| crystal | symmetry | case | theory | result | observed |
|---|---|---|---|---|---|
| monoclinic In5AlP4Sb2 | No. 8 | [010] axis strained by +1%, remaining dimensions unchanged | optPBE-vdW | energy relative to the unstrained cell 0.786 meV/atom; uniaxial stress, positive in tension 0.880 GPa | - |
| trigonal Ta2TiSi2C5 | No. 156 | pressure: 20 GPa | r²SCAN | lattice constant a 3.139 Å; lattice constant c 13.36 Å; density 7.662 g/cm³; mean distance to the nearest neighbour 1.925 Å; shortest distance from Ta to its first shell of neighbours 2.001 Å; longest distance from Ta to its first shell of neighbours 2.041 Å | - |
| trigonal CdSnS | No. 156 | - | RPA@r2SCAN | energy of formation -0.2 eV/atom | - |
| hexagonal Nb2Mn3Au | No. 194 | - | PBEsol | calculated band gap 0.0 eV | - |
| monoclinic VNi2Sn | No. 11 | - | PBEsol | volume 13 Å³/atom | VNi2Sn (Fm-3m): volume = 13.74 Å³/atom (diffraction) |
| tetragonal HfNi4S4 | No. 121 | - | PBEsol+DMFT | largest lasting moment of a d shell in the paramagnet 0.512 μB; largest instantaneous moment of a d shell 1.055 μB; mass enhancement of the quasiparticles 2.861 | - |
| Sr2NiCuAs2 | P-6m2 | - | r²SCAN | energy of formation -0.9 eV/atom | - |
| rhombohedral CuInSi2O6 | No. 146 | biaxially strained by +0.5% in the (0001) plane | LAK | calculated smallest direct gap 0.996 eV | - |